Simulation summary

AgBa2Br2O2 (I4/mmm) by r2SCAN+rVV10 -> mean atomic volume 22.6 A^3/atom
La2HgSb4 (P-4m2) by r2SCAN+rVV10 -> mean atomic volume 29.9 A^3/atom
C14 Ru2Sc by r2SCAN+rVV10 -> mean atomic volume 16.0 A^3/atom
MnP-type GeNi by r2SCAN meta-GGA -> mean atomic volume 13.3 A^3/atom; vs experiment: volume 13.40 Å³/atom (diffraction)
Na2MgSnTe4 (I222) by r2SCAN+rVV10 -> mean atomic volume 30.7 A^3/atom
Hf3O8Sn (P1) by r2SCAN meta-GGA -> mean atomic volume 11.7 A^3/atom
Fe2InSc6 (Immm) by r2SCAN meta-GGA -> mean atomic volume 21.0 A^3/atom
LaO6SbSn (P312) by r2SCAN meta-GGA -> mean atomic volume 14.3 A^3/atom
Mg(ClO3)2·2H2O (P2_1/c) by r2SCAN+rVV10 -> mean atomic volume 10.7 A^3/atom
CoPdP (P4/nmm) by r2SCAN meta-GGA -> mean atomic volume 12.4 A^3/atom
BeO2Zn (Pna2_1) by r2SCAN meta-GGA -> mean atomic volume 9.0 A^3/atom
VFe2B4 (Immm) by DFT (PBEsol) -> mean atomic volume 7.7 A^3/atom
BiLa12O48Y11 (Cm) by r2SCAN meta-GGA -> mean atomic volume 14.2 A^3/atom
MgSTe2Zn2 (Imm2) by r2SCAN+rVV10 -> mean atomic volume 26.3 A^3/atom
B3CrMn (Cmcm), no spin by r2SCAN meta-GGA -> mean atomic volume 7.6 A^3/atom
Ti5NbC4 (C2/m) by r2SCAN meta-GGA -> mean atomic volume 12.3 A^3/atom
Au2SrZn9 (I4_1/amd) by r2SCAN meta-GGA -> mean atomic volume 16.7 A^3/atom
Ba16Hf3O48SnTi12 (I4mm) by HSE06 hybrid DFT -> mean atomic volume 13.2 A^3/atom
Ga4In2O9 (C2/m) by DFT (PBEsol) -> mean atomic volume 11.7 A^3/atom
Cu47MgSn16 (Cm) by r2SCAN meta-GGA -> mean atomic volume 14.2 A^3/atom
C3In4 (R-3m), no spin by r2SCAN meta-GGA -> mean atomic volume 17.0 A^3/atom
BBe3Fe2 (R-3m) by r2SCAN meta-GGA -> mean atomic volume 8.1 A^3/atom
Sn5Se7 (C2/m) by r2SCAN meta-GGA -> mean atomic volume 27.6 A^3/atom
BaO6TeZr (P312) by r2SCAN meta-GGA -> mean atomic volume 16.2 A^3/atom